DFT results

In experiments on HfSiO4 (I41/amd), the Young's modulus is 297 GPa (powder, nanoindentation). At the PBEsol level, HfSiO4 (space group Cmmm) shows an isotropic shear modulus μ (Hill approximation) of 134.6 GPa, a modulus of elasticity (Hill average) of 343.9 GPa, a ν (Hill average) of 0.277, a longitudinal sound velocity v_l (polycrystalline) of 7.729 km s⁻¹, a polycrystalline shear wave velocity of 4.290 km s⁻¹ and a θ_D from the mean sound velocity of 655.2 K.

In the lab, unstrained GaSb (phase not stated) shows a shear modulus of 34.2 GPa (isotropic average). In the lab, unstrained GaSb (zincblende, F-43m) shows a Young's modulus of 88 GPa (isotropic polycrystal average). According to PBE+D3(BJ), gallium(III) antimonide (space group F-43m) (lattice fixed to that of InSb) has an isotropic shear modulus μ (Hill approximation) of 23.05 GPa, a modulus of elasticity (Hill average) of 48.35 GPa, a c11 of 42.16 GPa, a c12 of 5.72 GPa, a c44 of 26.98 GPa and a longitudinal sound velocity v_l (polycrystalline) of 3.254 km s⁻¹.

According to GFN1-xTB (tight binding), B4SbAs2P (space group P-42m) has an isotropic shear modulus μ (Hill approximation) of 114.2 GPa, a modulus of elasticity (Hill average) of 271.9 GPa, a c11 of 264.1 GPa, a c12 of 87.73 GPa, a c13 of 87.30 GPa and a c33 of 262.6 GPa.

At the PET-OMAD-S (machine-learned potential) level, Nb6BiSb (space group Pm-3) shows an isotropic shear modulus μ (Hill approximation) of 74.24 GPa, a modulus of elasticity (Hill average) of 193.4 GPa, a c11 of 285.7 GPa, a c12 of 101.9 GPa and a c44 of 64.35 GPa.